[RPBE] B2 NiGa, compare: structure: volume calculated with the RPBE functional = 12.77 Å³ per atom, E_form (GGA-RPBE) = -0.332 eV atom⁻¹; vs expt.: volume 12.09 Å³/atom (diffraction), formation enthalpy -89.81 kJ/mol (powder, 298 K, direct synthesis calorimetry)